First-principles data

cinnabar CdTe (space group P3121) / HSE06@PBE / calculated minimum direct energy gap 0.906 eV [experiment: CdTe (sphalerite, F-43m): band gap = 1.5 eV (at Γ)]
monoclinic niobium(IV) telluride (space group #12) / GGA-PBE / unit-cell edge length a 15.05 Å / lattice parameter b 3.646 Å / c lattice constant 9.586 Å / theoretical density 7.098 g/cm³ / average distance from each atom to its closest neighbor 2.753 Å / lattice parameter β (conventional cell) 111.7 degrees [experiment: a = 19.39, b = 3.64, c = 9.38 Å (powder, X-ray diffraction, on the paper's own axes), density = 7.6 g/cm³]
Ag3Cu3In2 (space group #25) / r2SCAN+rVV10 (remark: doubtful: it includes the strain energy of another functional's geometry) / E_f 0.18 eV atom⁻¹
HfVO4, (010)-oriented slab, ~13 Å slab cut parallel to {110} of the tetragonal parent structure, with Se occupying the outermost O sites / DFT-LDA / N(E) within ~0.2 eV of E_F 0.598 states/eV per atom / DOS spin polarization near E_F 93.90 % / maximum local spin moment 1.056 Bohr magnetons
zinc-blende cadmium(II) selenide, In_Cd, 1 in every 16 substituted / GGA-PBEsol / unit-cell edge length a 6.116 Å / ⟨d⟩ from the doped site to its 4 NNs 2.700 Å / per-atom volume change ΔV/V_0 1.047 %
HfSeTe (space group #156), 2D sheet, layer number N = 1 / GGA-PBE / N(E) within ~0.2 eV of E_F 0.197 states/eV per atom
ZrSnGe2O8 (space group P-1) / PBE0 (remark: doubtful: it includes the strain energy of another functional's geometry) / formation energy referenced to the P21/c phases of SnGeO4 and ZrGeO4 -4.481 meV atom⁻¹
CsCl-type TiRu, (110) slab, 13.1 Å thick film / DFT-LDA / calculated band gap 0.00 eV [experiment: bulk TiRu (B2, Pm-3m): band gap = 0 eV (a metal, no gap)]
Hf3ZrS5Se3 (space group #6) / PBE+D3(BJ) / effective mass of electrons 0.43 m0
SnSi3Ge4 (space group R3m), Ga substituting for Si (site 1 of 3), 1 in 12 / GGA-PBE / N(E) within ~0.4 eV of E_F 0.091 states/eV per atom
Pb3S2Se (space group P-3m1), (11-20) surface, 8.4 Å film / HSE06 hybrid DFT / calculated band gap 1.83 eV
Hg2PBr (space group #160), (11-20) slab, 8.7 Å thick film / GGA-PBE / ionization potential 5.46 eV
GeSb2Se2Te2 (space group #160) / rVV10 (remark: without LO-TO splitting) / top zone-centre optical mode 176 1/cm
TaWC (space group #156), O_C, 1 in every 9 substituted / GGA-PBE / N(E) within ~0.4 eV of E_F 0.401 states/eV per atom
MgZnSSe (space group #160), (11-20) slab, 4.0 Å thick film / r2SCAN meta-GGA (remark: doubtful: it includes the strain energy of another functional's geometry) / surface energy 0.42 J/m^2
Al2InGa3N3P3 (space group #157), neutral V_P (next to 1 Al and 3 Ga), 36-atom supercell, referenced to the pure elements / PET-OMat-S (machine-learned potential) / ΔE_f 1.09 eV
Sc4AlInN6 (space group C2/m) / PET-OMAD-S+D3(BJ) (machine-learned potential) / bulk modulus K 209 GPa
4H-zinc(II) sulfide, (11-20) slab, 3.8 Å thick film / GGA-PBEsol / average distance from each atom to its closest neighbor 2.234 Å / distance between the top and bottom atomic planes of the slab 2.224 Å / minimum interatomic distance 2.234 Å
MnNiAgGa (space group P4mm) / GGA-PBE / magnetic moment per atom 0.82 μ_B/atom
W9Ga2Si16 (space group #1), intermediate pair / GGA-PBE (remark: doubtful) / energy change ΔE on forming the pair from isolated defects 0.147 eV
MgCdTe2 (space group #156), (11-20) slab, 4.6 Å thick film / HSE06@PBE / CBM depth below vacuum 2.97 eV
MgCdGe2As4 (space group #82) / GGA-PBE / bulk modulus K 52 GPa
cubic spinel cadmium indium oxide / WC / E_f -1.50 eV atom⁻¹
ScInN2 (space group #12) / GGA-PBEsol (remark: doubtful: it includes the strain energy of another functional's geometry) / E_f -0.95 eV atom⁻¹
SrScSn2Si2 (space group #38) / GGA-PBEsol / N(E) within ~0.2 eV of E_F 0.432 states/eV per atom
MgCdZn3Se5 (space group #160) / HSE06 hybrid DFT / calculated band gap 2.09 eV
Sr4MgZnB4O12 (space group #12) / GGA-PBE / theoretical density 4.326 g/cm³ / average distance from each atom to its closest neighbor 1.675 Å / unit-cell edge length a 11.39 Å / lattice parameter b 5.179 Å / c lattice constant 9.185 Å / lattice parameter β (conventional cell) 106.9 degrees
CsMgCl3, (11-20) film, about 7 Å thick (on the ordered crystal's own axes), with H for the outermost Cl / PBE0@PBE / ionization potential 6.58 eV
Au3CuSn4 (space group #12) / PET-OMAD-S (machine-learned potential) / atomic volume 21.4 Å3/atom
carborundum (space group #44), Ga_Si, -3% biaxial strain in the (110) plane, 1/16 doping / PET-OMat-S+D3(BJ) (machine-learned potential) / substitutional energy 2.67 eV
Ge2SeTe (space group #8) / GGA-PBEsol / bulk modulus K 47 GPa [experiment: Ge2SeTe (alloy, R3m): bulk modulus = 43 GPa (synchrotron powder XRD in a diamond anvil cell)]
K4NaCl5 (space group #166), (11-20) slab, 6.6 Å thick film / WC / ionization potential 5.33 eV